Computed values

Crystal & Symmetry & Case & Method & Remark & ω$_{max}$(Γ) [cm^-1] & measured \\
\hline
BaIn$_{2}$ & P4/nmm & - & r²SCAN & without LO-TO splitting & 131 & - \\
CdHgS2 & P3m1 & +2% uniaxial strain along [0001] & PET-MAD-S 1.6 (machine-learned potential) & without LO-TO splitting & 287 & - \\
Ba2CuB6O12 & #148 & - & PET-OMat-S (machine-learned potential) & without LO-TO splitting & 1478 & - \\
IrCoNiPdSi$_{8}$ & R3m & - & PET-OMat-S (machine-learned potential) & without LO-TO splitting & 377 & - \\
Cs2Pb2Cl3Br3 & P-4m2 & - & PET-OMat-S (machine-learned potential) & without LO-TO splitting & 199 & - \\
Rb2PtC2 & P-3m1 & on the lattice of K2PtC2 & PBE & without LO-TO splitting & 1808 & unstrained Rb2PtC2 (P-3m1): highest zone-centre phonon = 1833 cm⁻¹ (powder, Raman) \\
In$_{4}$P$_{3}$Sb & R3m & - & PET-OMAD-S (machine-learned potential) & without LO-TO splitting & 317 & - \\
InAgO & P$\bar{4}$2m & - & PBEsol & without LO-TO splitting & 547 & - \\
Tl$_{4}$SnS$_{4}$ & P$\bar{4}$3m & - & LDA & without LO-TO splitting & 325 & - \\
TiPtSi$_{2}$ & Pmn2$_{1}$ & - & PET-OMAD-S (machine-learned potential) & without LO-TO splitting & 383 & - \\
AlInN2 & R-3m & +0.75% uniaxial strain along [0001] & LDA & without LO-TO splitting & 617 & - \\
4H-Ge & - & +2.25% shear deformation between [1$\bar{1}$00] and [0001] & LDA & without LO-TO splitting & 297 & unstrained Ge (diamond, Fd-3m): highest zone-centre phonon = 300.6 cm⁻¹ (Raman) \\
rutile TiO$_{2}$ & - & (001)-plane biaxial strain: +1.5% & WC & without LO-TO splitting & 777 & unstrained TiO2 (rutile, P42/mnm): highest zone-centre phonon = 826 cm⁻¹ (Raman-active B2g mode) \\
Na$_{3}$AgO & Pm$\bar{3}$m & - & PBEsol & without LO-TO splitting & 343 & - \\
ZrTiO4 & I-4m2 & +0.5% uniaxial strain along [110] & SevenNet-l3i5 (machine-learned potential) & without LO-TO splitting & 635 & unstrained ZrTiO4 (alloy, Pbcn): highest zone-centre phonon = 799 cm⁻¹ (Raman spectroscopy) \\
Mg$_{3}$SbH$_{3}$ & Pm$\bar{3}$m & - & PET-OMat-S (machine-learned potential) & without LO-TO splitting & 658 & - \\
In$_{3}$P$_{2}$As & I$\bar{4}$m2 & - & PET-OMat-S (machine-learned potential) & without LO-TO splitting & 302 & - \\
fluorite-type LuH$_{2}$ & - & (111)-plane biaxial strain: -1% & r²SCAN & without LO-TO splitting & 1248 & unstrained LuH2 (Fm-3m): highest zone-centre phonon = 1200 cm⁻¹ (powder, Raman spectroscopy) \\
Cd$_{5}$Hg$_{2}$SeTe$_{6}$ & Imm2 & - & PET-OMAD-S+D3(BJ) (machine-learned potential) & without LO-TO splitting & 189 & - \\
W$_{2}$Ga$_{3}$ & P4/m & - & PET-OMat-S (machine-learned potential) & without LO-TO splitting & 261 & - \\
ZnO & F-43m & +1.8% shear strain between [001] and [110] & PBE+D4+U & without LO-TO splitting & 396 & unstrained ZnO (P63mc): highest zone-centre phonon = 551.7 cm⁻¹ (single crystal, 10 K, inelastic neutron scattering) \\
AlGa$_{3}$P$_{4}$ & P$\bar{4}$3m & - & PBEsol & without LO-TO splitting & 430 & - \\
GaBSb$_{2}$ & C2/m & - & PBE & without LO-TO splitting & 265 & - \\
GeSiO$_{4}$ & Cmmm & under an applied pressure of 2 GPa & PBE & without LO-TO splitting & 856 & - \\